DFT results

NaTlS [P3m1]
functional: PET-OMat-S (machine-learned potential)
lowest optical phonon at the zone centre (negative if imaginary): 90.99 cm⁻¹

WGe₂ [I4/mmm], +0.5% uniaxial strain along [110]
functional: HSE06
lowest optical phonon at the zone centre (negative if imaginary): 162.6 cm⁻¹

Au₂Zn [I4/mmm]
functional: HSE06
lowest optical phonon at the zone centre (negative if imaginary): 66.59 cm⁻¹

LuCuSi [P6₃mc]
functional: HSE06
lowest optical phonon at the zone centre (negative if imaginary): 99.28 cm⁻¹

PN₂F₅ [P1], at 3 GPa
functional: HSE06+D3(BJ)
lowest optical phonon at the zone centre (negative if imaginary): 44.34 cm⁻¹

stannite-type Cu₂ZnGeTe₄, +1.5% uniaxial strain along [100]
functional: r2SCAN
lowest optical phonon at the zone centre (negative if imaginary): 55.31 cm⁻¹

WHfTiO₆ [P1]
functional: PBEsol
lowest optical phonon at the zone centre (negative if imaginary): 31.92 cm⁻¹

Sr2HfS4 [Pbam]
functional: r2SCAN
lowest optical phonon at the zone centre (negative if imaginary): 19.54 cm⁻¹
mean electronic relative permittivity: 5.389
long-wavelength refractive index (mean over directions): 2.321

Rb3VSe4 [I-43m]
functional: LDA
lowest optical phonon at the zone centre (negative if imaginary): 45.14 cm⁻¹

NaLaS₂ [R3̄m]
functional: HSE06
lowest optical phonon at the zone centre (negative if imaginary): 105.0 cm⁻¹

Li₂CaMgBr₄Cl₂ [P1], +2% uniaxial strain along [010], other dimensions held
functional: r2SCAN
lowest optical phonon at the zone centre (negative if imaginary): 59.17 cm⁻¹
mean electronic relative permittivity: 3.011
long-wavelength refractive index (mean over directions): 1.735

rhombohedral perovskite LaAlO₃, -1.6% uniaxial strain along [0001]
functional: PBEsol
lowest optical phonon at the zone centre (negative if imaginary): 66.36 cm⁻¹
mean lattice thermal conductivity at 300 K: 10.33 W/(m K)
lattice thermal conductivity across the c axis at 300 K: 9.552 W/(m K)
lattice thermal conductivity along the c axis at 300 K: 11.90 W/(m K)
mean lattice thermal conductivity at 300 K with a single isotope of each element: 10.34 W/(m K)
measured: unstrained LaAlO3 (R-3c): thermal conductivity = 9 W/(m K) (295 K)